{"compound": "orthorhombic GaInMo₂O₈", "space_group": "No. 44", "system": "at 7.5 GPa", "method": "DFT-r2SCAN", "magnetic moment [μB/atom]": 0.17}
{"compound": "rhombohedral CrTlF₆", "space_group": "No. 148", "method": "DFT-PBEsol", "magnetic moment [μB/atom]": 0.38}
{"compound": "tetragonal AuMn₃N", "space_group": "No. 115", "system": "+3% biaxial strain in the (110) plane, other dimensions held", "method": "DFT-PBEsol", "magnetic moment [μB/atom]": 0.00}
{"compound": "monoclinic MnCuBaSe₃", "space_group": "No. 11", "method": "DFT-PBEsol", "magnetic moment [μB/atom]": 0.67}
{"compound": "trigonal Al₂Fe₃Si", "space_group": "No. 164", "system": "-1% biaxial strain in the (0001) plane", "method": "DFT-PBEsol", "magnetic moment [μB/atom]": 0.14}
{"compound": "UAsSb", "space_group": "P4/nmm", "method": "DFT-r2SCAN", "magnetic moment [μB/atom]": 0.00}
{"compound": "trigonal VAgLiF₆", "space_group": "No. 149", "method": "vdW-DF-cx", "magnetic moment [μB/atom]": 0.11}
{"compound": "Sr2La2NiW2O12", "space_group": "R-3m", "system": "at 20 GPa", "method": "DFT-HSE06", "magnetic moment [μB/atom]": 0.11, "measured": "Sr2La2NiW2O12 (R-3) at ambient pressure: saturation moment per atom = 0.1016 μB (powder, 2 K, SQUID saturation magnetization)"}